{"compound": "lanthanum rhodium phosphide LaRhP", "space_group": "P6_3/mmc, #194", "system": "(11-20) surface plane, thickness t = 6.1 Å", "method": "PBEsol", "D(E) averaged from about 0.2 eV below to about 0.2 eV above EF [states/eV per atom]": 1.018}
{"compound": "CrRu2Zn", "space_group": "P4/mmm", "system": "neutral Zn vacancy, 32-atom cell", "method": "PBEsol+DMFT", "highest long-lived on-site d-electron moment in the paramagnetic (PM) phase [Bohr magnetons]": 0.775, "largest instantaneous d-electron local moment [Bohr magnetons]": 2.160}
{"compound": "indium tin telluride InSn3Te4", "space_group": "P4/mmm, #123", "system": "neutral Te vacancy (next to 6 Sn), supercell size: 32 atoms, reference: pure elements", "method": "HSE06", "remark": "doubtful: it includes the strain energy of another functional's geometry", "ΔEf [eV]": 1.9}
{"compound": "rubidium beryllium iodide RbBeI3", "space_group": "C2/m, #12", "system": "(001) surface plane, thickness t = 6.0 Å", "method": "HISS", "calculated E_gap [eV]": 5.4}
{"compound": "magnesium cadmium mercury telluride MgCdHg2Te4", "space_group": "R3m, #160", "method": "HSE12", "calculated E_gap [eV]": 1.0}
{"compound": "CaAgAuGeS2Se2", "space_group": "C2, #5", "method": "HSE06", "lattice parameter a [Å]": 10.43, "b [Å]": 7.197, "lattice constant c [Å]": 6.660, "D_calc [g/cm³]": 5.156, "mean nearest-neighbour distance [Å]": 2.391, "average distance from Au to its 2 nearest neighbors [Å]": 2.318}
{"compound": "MnCoNi6 intermetallic", "space_group": "C2/m, #12", "system": "neutral Ni vacancy (next to 1 Co, 3 Mn and 8 Ni), supercell size: 32 atoms, reference: pure elements", "method": "HSE06", "remark": "doubtful: it includes the strain energy of another functional's geometry", "ΔEf [eV]": 1.5}
{"compound": "Rh2Ga2Ge", "space_group": "P-3m1", "system": "(10-10) surface, 3.6 Å film", "method": "AM05", "D(E) averaged from about 0.2 eV below to about 0.2 eV above EF [states/eV per atom]": 0.669}
{"compound": "zinc cobaltite", "space_group": "Fd-3m, #227", "system": "neutral Zn vacancy, supercell size: 28 atoms", "method": "HSE06", "calculated largest Eg near the Fermi energy [eV]": 1.675, "calculated energy gap between occupied and unoccupied states [eV]": 0.582, "total spin magnetic moment of the cell [Bohr magnetons]": 2, "maximum local spin moment [Bohr magnetons]": 0.275, "observed": "ZnCo2O4 (Fd-3m): optical gap = 2.26 eV (film, optical transmission)"}
{"compound": "La5As3PSb", "space_group": "Cm, #8", "method": "r2SCAN", "remark": "doubtful: it includes the strain energy of another functional's geometry", "formation energy from the elements [eV atom⁻¹]": -1.8}
{"compound": "lithium manganese titanium selenide Li2Mn2TiSe6", "space_group": "P-31m, #162", "method": "MACE-MPA-0 (machine-learned potential)", "mean atomic volume [A^3/atom]": 20}
{"compound": "NbW3Mo8 intermetallic", "space_group": "Cmmm, #65", "system": "(010) surface plane, thickness t = 14.1 Å", "method": "vdW-DF", "D(E) averaged from about 0.2 eV below to about 0.2 eV above EF [states/eV per atom]": 0.726}
{"compound": "Pd2CuIn intermetallic", "space_group": "I4/mmm, #139", "method": "r2SCAN", "lattice parameter a [Å]": 4.095, "lattice constant c [Å]": 7.263}
{"compound": "NbO", "space_group": "Pm-3m", "system": "P substituting for O, 8.33% P", "method": "r2SCAN", "lattice parameter a [Å]": 4.281, "average of the 4 shortest interatomic distances from the doping site [Å]": 2.309, "relative change in mean atomic volume [%]": 4.529}
{"compound": "calcium titanate-type magnesium aluminate", "system": "S at the O position (next to 2 Al and 2 Mg), sublattice concentration 1/40", "method": "r²SCAN+D3(BJ)", "energy of substitution [eV]": 6.1}
{"compound": "PdCo2Ge2", "space_group": "P4/mbm", "method": "optB88-vdW", "D(E) averaged from about 0.2 eV below to about 0.2 eV above EF [states/eV per atom]": 0.573}
{"compound": "Ba3CaMg intermetallic", "space_group": "Cmcm, #63", "method": "PBEsol", "mean atomic volume [A^3/atom]": 47}
{"compound": "yttrium scandium indium nitride YSc2In3N6", "space_group": "Pmm2, #25", "system": "Ge at the In position (site 1 of 3), sublattice concentration 1/6", "method": "HSE06", "remark": "doubtful: it includes the strain energy of another functional's geometry", "energy of substitution [eV]": 1.6}
{"compound": "YSc2PtGa3Ge2", "space_group": "Amm2, #38", "system": "neutral H interstitial defect, supercell size: 36 atoms", "method": "r2SCAN", "D(E) averaged from about 0.4 eV below to about 0.4 eV above EF [states/eV per atom]": 0.387}
{"compound": "silver rhodium bromide Ag2RhBr6", "space_group": "P-31m, #162", "system": "two-dimensional (2D) nanosheet, 2-layer stack", "method": "HSE06+D3(BJ)", "D(E) averaged from about 0.2 eV below to about 0.2 eV above EF [states/eV per atom]": 0.935}
{"compound": "MnFeCoPd intermetallic", "space_group": "P4mm, #99", "method": "r2SCAN", "remark": "doubtful: it relaxed to a cell whose proportions differ from the given one's by over 8%", "total magnetic moment per atom [Bohr magnetons per atom]": 2.2}
{"compound": "Zr2VN2", "space_group": "C2/m", "method": "HSE06", "remark": "doubtful: it includes the strain energy of another functional's geometry", "formation energy from the elements [eV atom⁻¹]": -1.5}
{"compound": "Cr5Mn", "space_group": "C2/m", "system": "(110) surface, 10.6 Å film", "method": "PBEsol", "D(E) averaged from about 0.2 eV below to about 0.2 eV above EF [states/eV per atom]": 1.076}
{"compound": "NbRh3", "space_group": "Pm-3m", "system": "Cu substituting for Rh, 8.33% Cu", "method": "PBEsol", "D(E) averaged from about 0.4 eV below to about 0.4 eV above EF [states/eV per atom]": 0.634}